First-principles data

Within rev-vdW-DF2, cubic CO (F-43m, no. 216) is found to have a volume per atom of 10.3 Å^3/atom.
Within r2SCAN meta-GGA, rhombohedral ScZn3AlO6 (R3m, no. 160) (P = 4.5 GPa) is found to have a conduction-band effective mass of 0.37 m_e.
AlN (Fm-3m) (-1.5% uniaxial strain along [001]) was studied in WC, where its hole effective mass m_h* harmonically averaged over directions equals 0.601 m_e.
Within LAK, cubic Xe (Fm-3m, no. 225) (remark: doubtful: it includes the strain energy of another functional's geometry) is found to have a total energy with respect to the body-centered cubic phase of -8.53 meV per atom.
Li7In (P-1) was studied in r2SCAN meta-GGA, where its mean density of states in a window of roughly ±0.2 eV centred on E_F equals 0.358 states/eV per atom, its Hill shear modulus equals 9.63 GPa, its polycrystalline Young's modulus (Hill) equals 24.64 GPa, its VRH Poisson's ratio equals 0.279, its longitudinal wave velocity of the polycrystalline aggregate equals 4.234 km/s and its S-wave velocity of the polycrystalline material equals 2.344 km/s.
Within HSE06 hybrid DFT, orthorhombic AgZnGa2 (Cmcm, no. 63) (remark: without LO-TO splitting) is found to have a highest phonon wavenumber at q = 0 (without LO–TO splitting) of 199 cm⁻¹.
Within PET-MAD-S 1.6 (machine-learned potential), monoclinic VWGe4 (C2/m, no. 12) (biaxial ε_∥ = -2.4%, (100) plane) is found to have a strain-induced change in total energy of 18.84 meV per atom and a half-trace of the in-plane stress tensor (compression negative) of -9.016 GPa.
MoCo3Si4 (R3) was studied in PET-OMat-S (machine-learned potential), where its Hill shear modulus equals 87.17 GPa, its polycrystalline Young's modulus (Hill) equals 225.9 GPa, its elastic modulus C11 equals 297.9 GPa, its elastic modulus C12 equals 113.7 GPa, its elastic modulus C13 equals 136.2 GPa and its elastic modulus C33 equals 293.1 GPa.
cubic AgTlVF6 (F-43m, no. 216) (biaxial ε_∥ = -3%, (111) plane) was studied in r2SCAN meta-GGA, where its net magnetization equals 0.11 Bohr magnetons per atom.
Within r2SCAN+rVV10, HT-CuCN (R3m) (on the lattice of AgCN) is found to have a calculated VBM–CBM gap of 2.68 eV.
Within r2SCAN+SOC, VS2 (Fd-3m) is found to have a net magnetization of 0.33 Bohr magnetons per atom.
C4H10Se (P21) (at 2 GPa) was studied in r2SCAN+D3(BJ), where its conduction-band effective mass equals 0.99 m_e.
Within PET-OMAD-S (machine-learned potential), C15 NbCr2 is found to have a volume per atom of 13.5 Å^3/atom. As measured, it has a volume of 14.13 Å³/atom (diffraction).
Within r2SCAN+rVV10+SOC, Mg3Zn5S6Te2 (P3m1) is found to have a formation enthalpy of -1.10 eV per atom.
orthorhombic AgF2 (Immm, no. 71) was studied in rev-vdW-DF2, where its volume per atom equals 14.4 Å^3/atom. As measured, AgF2 (Pbca) has a volume of 13.80 Å³/atom (diffraction).
Within DFT (PBEsol), cubic BaAlBr6 (Fm-3m, no. 225) is found to have a formation enthalpy of -1.33 eV per atom.
monoclinic YInCu2Te4 (P2/m, no. 10) was studied in r2SCAN meta-GGA, where its median optical excitation energy equals 3.027 eV.
Within rVV10, C14H8ClNO2 (P212121) (at 1.5 GPa) is found to have a lowest zone-center optical phonon frequency (negative if imaginary) of 27.21 cm⁻¹.
Within MACE-MPA-0 (machine-learned potential), W2NiPt (Cmcm) is found to have an energy relative to the ordered Pmmm structure of 5.240 meV per atom.
tetragonal Co3Al2Si (P4/mmm, no. 123) (ferromagnetic (110) planes stacked antiferromagnetically) was studied in DFT (PBEsol), where its density ρ equals 6.531 g/cm^3 and its mean NN distance equals 2.390 Å.
orthorhombic MgVO3 (Cmcm, no. 63) was studied in r2SCAN meta-GGA, where its R(589 nm) equals 14.32 %, its refractive index at 589 nm equals 2.187, its imaginary part of the refractive index at 589 nm equals 0.228 and its refractive index at 193 nm equals 1.966.
Within r2SCAN meta-GGA, orthorhombic As2S2Se (Pnnm, no. 58) is found to have a bulk elastic modulus of 26 GPa.
Within r2SCAN meta-GGA, AuSbO2 (R-3m) (-3% biaxial strain in the (0001) plane, other dimensions held) is found to have a strain-induced change in total energy of 22.84 meV per atom and a half-trace of the in-plane stress tensor (compression negative) of -7.235 GPa.
Within r2SCAN meta-GGA, tetragonal Au3Pt4Si (P4/mmm, no. 123) (P = 9 GPa) is found to have a mean density of states in a window of roughly ±0.2 eV centred on E_F of 0.441 states/eV per atom.
Within RPA@r2SCAN, rhombohedral Li2SiSO6 (R3, no. 146) is found to have a formation enthalpy of -1.99 eV per atom.
Within DFT (PBEsol), orthorhombic Ga2BN3 (Imm2, no. 44) is found to have a lowest zone-center optical phonon frequency (negative if imaginary) of 177.3 cm⁻¹.
Within DFT (PBEsol), Ba2SO (Cc) (remark: doubtful: two programs disagree under PBEsol) is found to have an energy relative to the ordered Pnnm structure of -9.771 meV per atom.
triclinic C4H12F4O2Te2Ge2 (P-1, no. 2) (P = 4.5 GPa) was studied in r2SCAN+rVV10+SOC, where its hole effective mass m_h* harmonically averaged over directions equals 2.477 m_e.
hexagonal CdSe (P63/mmc, no. 194) (initially C2/m) was studied in rSCAN (remark: doubtful: it includes the strain energy of another functional's geometry), where its energy per atom referenced to the NiAs-type structure equals -43.92 meV per atom.
Within DFT (PBEsol), orthorhombic ordered LaPtSi0.5Ge1.5 (Amm2, no. 38) (uniaxial strain ε = +1.5% along [001]) is found to have a calculated VBM–CBM gap of 0.00 eV.
monoclinic Mn3Cu2IrSi6 (C2/m, no. 12) was studied in HSE06 hybrid DFT, where its calculated VBM–CBM gap equals 0.00 eV.
Within DFT (PBEsol), HoPo (I4/mmm) (+3% biaxial strain in the (001) plane, other dimensions held) is found to have a calculated VBM–CBM gap of 0.00 eV.